When ordered LaAl0.5In0.5Se2 (Pm) is calculated with r2SCAN meta-GGA, the cell volume per atom is 25.9 Å³/atom.
When the (110) surface of Bi2Ni (Pa-3) (9.2 Å film) is calculated with r2SCAN meta-GGA, the E_vac − EF is 4.08 eV.
When Zn-site Mn (Mn_Zn) in ordered Mg0.25Cd0.25Zn0.5O (Amm2) (1 in 8) is calculated with DFT (PBEsol), the net spin magnetization integrated over the cell is 4.927 μ_B and the largest atomic spin magnetic moment is 4.182 μ_B.
We ran B1WC on Lu4S4Te3 (C2/m) and found that its calculated Eg is 2.15 eV.
When Al12Ga3Zn (P4/mmm) is calculated with r²SCAN+D3(BJ), the density of states within about 0.4 eV of the Fermi energy is 0.379 states/eV per atom.
We ran PET-MAD-S 1.6+D3(BJ) (machine-learned potential) on ZnTe (R-3m) and found that its cell volume per atom is 27.4 Å³/atom. Experiment gives ZnTe (F-43m) a volume of 28.22 Å³/atom (diffraction).
When neutral As on the P site (As_P) in ordered GaP0.25As0.5Sb0.25 (Amm2) (32-atom cell, from the pure elements) is calculated with AM05 (remark: doubtful: it includes the strain energy of another functional's geometry), the formation energy is 0.01 eV.
When the (010) surface of CrMoAs2 (Pmc21) (18.7 Å film) is calculated with DFT (PBEsol), the γ_surf is 2.53 J m⁻².
When In7P6Sb (Cm) is calculated with r2SCAN meta-GGA, the calculated energy separation between the highest filled and lowest empty states is 0.000 eV.
We ran r2SCAN meta-GGA on the (001) surface of InO4W (P21/c) (10.6 Å film) and found that its calculated Eg is 1.55 eV.
We ran r2SCAN meta-GGA on ordered Ba1.5Sr0.5SnO4 (Cm) and found that its ΔHf is -2.65 eV/atom.
We ran MACE-MPA-0 (machine-learned potential) on the (0001) surface of Nb5Ta2 (R-3m) (6.6 Å film) and found that its γ_surf is 2.73 J m⁻².
We ran r²SCAN+SOC on the (11-20) surface of LaS2Y (R-3m) (5.9 Å film) (remark: doubtful: it includes the strain energy of another functional's geometry) and found that its γ_surf is 1.09 J m⁻².
We ran r2SCAN meta-GGA on a neutral Ti vacancy (V_Ti) (site 1 of 2) in C5FTi6 (C2/m) (36-atom cell) and found that its average outward breathing displacement of the defect's nearest neighbours is 0.086 Å and its displacement d_max of the most displaced host atom is 0.111 Å.
We ran optB88-vdW on a neutral Ge-on-Pd antisite (site 2 of 3) in Sr2Pd4Ge3Si (P-4m2) (30-atom cell, from the pure elements) (remark: doubtful: it includes the strain energy of another functional's geometry) and found that its formation energy is 0.80 eV.
We ran DFT (PBEsol) on the (001) surface of CsNbTe4Tl2 (I-42m) (13.5 Å film) and found that its electron affinity χ is 3.66 eV.